[HSE06+D3] GaBeAsI [P3̄m1]: calculated VBM–CBM gap = 1.2 eV
[HSE06+D3] niobium oxydiiodide [C2]: calculated VBM–CBM gap = 1.7 eV; vs experiment: NbOI2 (C2): optical gap = 1.74 eV (nanostructure, 100 nm, optical absorption)